Calculated properties

Ag1 Bi1 Br2 Cl4 Fr2 in I4/mmm, #139 by GGA-PBEsol -> polycrystalline transverse sound velocity 1.336 km/s, Debye characteristic temperature from elastic data 140.4 K
triclinic NaS in P-1 by r²SCAN -> atomic volume 24 A^3/atom; vs experiment: NaS (R-3m): volume = 26.23 Å³/atom (diffraction)
Cs3Po2Se2Ta in Fmm2, orthorhombic by r²SCAN -> hole effective mass (harmonic mean over directions) 1.206 m_e, VRH shear modulus G 3.85 GPa, isotropic Young's modulus in the Voigt–Reuss–Hill (VRH) scheme 10.39 GPa, Poisson's ratio (Voigt–Reuss–Hill average) 0.348, polycrystalline longitudinal elastic wave velocity v<sub>l</sub> 1.805 km/s
rhombohedral InCdAsS in R3m by SOGGA11-X -> calculated VBM–CBM gap 2.5 eV
Mg2CdSe3 in Cmc21 by HSE -> calculated VBM–CBM gap 3.0 eV
3R-MoTe<sub>2</sub> in R3m, +1.5% (0001) biaxial strain by r2SCAN+rVV10 -> energy relative to the unstrained structure 5.074 meV atom⁻¹, mean in-plane stress (negative in compression) 2.152 GPa
tetragonal Al<sub>2</sub>CaS<sub>4</sub> in I422 by GGA-PBEsol -> minimum optical phonon frequency ω<sub>min</sub> at the Γ point (imaginary modes negative) 75.80 1/cm, average electronic part of the relative permittivity 5.288, long-wavelength refractive index n<sub>∞</sub> averaged over polarisation directions 2.300, extraordinary minus ordinary refractive index 0.131
rhombohedral Sn<sub>2</sub>GaCuO<sub>6</sub> in R3 by r²SCAN -> atomic volume 11 A^3/atom